We ran r²SCAN+rVV10 on CrAs in P63/mmc and found that its average volume per atom is 16.5 Å3/atom. In experiments on CrAs (Pnma), the volume is 15.57 Å³/atom (diffraction). We ran r²SCAN on Ba3SnS4 in Pm-3m and found that its average volume per atom is 31.2 Å3/atom.